Calculated properties

With r2SCAN+rVV10, we obtain for TiW2O8 (C2/c) a formation energy from the elements of -2.5 eV atom⁻¹.
Calculations on Er2Fe3Al (R-3m) with r2SCAN meta-GGA yield a bulk modulus K of 90 GPa.
With r2SCAN meta-GGA, we obtain for V6AlSn (Pm-3) (no spin) a formation energy from the elements of -0.1 eV atom⁻¹.
Calculations on Cs3LuI6 (C2) with r2SCAN+rVV10 yield a net magnetic moment μ of 0.0 μ_B/atom.
Calculations on V3Te (Pm-3n) with r2SCAN meta-GGA yield a hyperbolic window width ΔE of 0.00 eV, a metric chroma (C*) of 1, a lightness L* of 84, a redness (a*) of 1, a color coordinate b* of 0.0 and a minimum plasma frequency over polarization directions of 3.78 eV.
Calculations on Mg2CdZnS4 (I-42m) with DD-RSH-CAM with spin-orbit coupling yield a theoretical bandgap difference (lowest direct − fundamental, DD-RSH-CAM) of 0.00 eV.
Calculations on the (1 1 2) facet of Co5Si2B (I4/mcm) with r2SCAN meta-GGA yield a γ_surf of 2.1 J/m².
Calculations on double perovskite Ba2MnMoO6 with r2SCAN+U yield a Λ50 (r2SCAN+U phonon BTE, 300 K) of 9.1 nm, a r2SCAN+U BTE 4ph share of heat-carrying phonon scattering at T = 300 K of 13.8 % and a normalised phonon thermal conductivity κph/κph,bulk at grain size d = 50 nm and T = 300 K (r2SCAN+U) of 73 %.
Calculations on LuPtF7 (P21/c) with r2SCAN meta-GGA yield a shear modulus μ of 36 GPa and a Young's modulus (Y) of 90 GPa.
Calculations on Ca3Pd4Ge4 (Immm) with r2SCAN, for the best-conducting or the mean polarisation (remark: above a zero of ε1 at 3.03 eV that is too damped to count) yield an Epl of the lowest plasmon mode (best-conducting or average polarization) of 14.05 eV.
With r2SCAN+rVV10, we obtain for Cu2CdGeTe3Se (Cm) a formation energy from the elements of -0.2 eV atom⁻¹.
With r2SCAN with the gap of HSE06, with independent particles, we obtain for Sr4Zr3TiO12 (P-1) a largest principal refractive index in the long-wavelength limit of 2.04 and an effective single-oscillator energy of 9.0 eV.
With r2SCAN+rVV10, we obtain for Sc4In2O9 (P-1) a theoretical density of 5.13 g/cm^3, a formation energy ΔEcp relative to the most competing phases of 42 meV atom⁻¹ and an E_coh per atom of 6.39 eV atom⁻¹.
With HSE06 with independent particles, at long wavelengths, we obtain for Sr(N3)2 (Fddd) (wavelength: 589) a HSE06 independent-particle refractive index in the long-wavelength limit of 1.84 and a long-wavelength birefringence in the independent-particle approximation with HSE06 bands of 0.582.
Calculations on BaHfS3 (P63/mmc) with r2SCAN+rVV10 yield a formation energy from the elements of -2.1 eV atom⁻¹.
With r2SCAN, harmonic, we obtain for Sc5Ti3N8 (R-3m) (element: Ti) a r2SCAN-calculated lowest optical vibrational frequency at Γ (minus sign for imaginary modes) of 196 cm-1, a highest Γ-point phonon frequency without LO-TO splitting (r2SCAN) of 686 cm-1, a DFT (r2SCAN) frequency of the lowest-lying period-doubling lattice mode (imaginary taken as negative) of 157 cm-1, a max. imag. phonon freq. (r2SCAN, listed as negative, 0 if none) of 0 cm-1, an upper limit of the r2SCAN phonon spectrum of 686 cm-1 and an average phonon frequency ⟨ω⟩ calculated with r2SCAN of 393 cm-1.
Calculations on the (20-21) facet of ZrTiAs2 (P63mc) with r2SCAN meta-GGA yield a γ_surf of 1.2 J/m².
Calculations on the (201) surface of SrCaTl (Pnma) with r2SCAN meta-GGA yield a WF of 2.7 eV.
With r2SCAN meta-GGA, we obtain for LiMgAg4 (C2/m) a bulk modulus K of 69 GPa.
With DD-RSH-CAM with spin-orbit coupling, we obtain for Sr2GeSe4 (Ama2) a theoretical bandgap difference (lowest direct − fundamental, DD-RSH-CAM) of 0.09 eV.
With DD-r2SCANH with spin-orbit coupling, we obtain for Cu2MgSiSe3S (Cm) an Eg^dir − Eg (DD-r2SCANH) of 0.00 eV.
Calculations on Sc2TlP (R-3m) with r2SCAN+rVV10 yield a volume of 22 A^3/atom.
As measured, Cu3NbSe4 (P-43m) has an optical gap of 2.17 eV (from a Tauc plot for direct transitions, at an unstated temperature, by diffuse reflectance, on a powder). With HSEsol, we obtain for sulvanite Cu3NbSe4 a theoretical electronic band gap of 2.2 eV.
With a fit to the RPA's screening (on r2SCAN's bands), we obtain for BaSc2F8 (C2/m) a screening parameter of 1.49 Å⁻¹.
Calculations on Sr7Tl3N2 (Cmmm) with r2SCAN meta-GGA yield a theoretical density of 5.81 g/cm^3, a formation energy ΔEcp relative to the most competing phases of 9 meV atom⁻¹, an E_coh per atom of 2.97 eV atom⁻¹ and a DOS at the Fermi level of 0.46 per eV per atom.
With HSE06 hybrid DFT, we obtain for half-Heusler TiPtGe (F-43m) a theoretical smallest valence-to-conduction band separation at the same k-point of 2.55 eV.
Calculations on Co3PdO6 (P2/m) (gap: own, wavelength: 365, period: 100, width: 30, height: 150) with r2SCAN, with independent particles yield a film n at 365 nm of 2.44 and a film k at 365 nm of 1.65.
Calculations on La2Cu2Tl (Cmmm) with r2SCAN meta-GGA yield a formation energy from the elements of -0.3 eV atom⁻¹.
Calculations on Zn3BeTe4 (P-43m) with HSE06 hybrid DFT yield a net magnetic moment μ of 0.0 μ_B/atom.
Calculations on the (021) surface of Lu3InS6 (Cmc21) with r2SCAN+rVV10 yield a γ_surf of 0.8 J/m².
With r2SCAN meta-GGA, we obtain for ScTi2N3 (Immm) a shear modulus μ of 191 GPa and a Young's modulus (Y) of 463 GPa.
With r2SCAN+D4, we obtain for Sb2Se2S (R-3m) a shear modulus μ of 21 GPa and a Young's modulus (Y) of 52 GPa.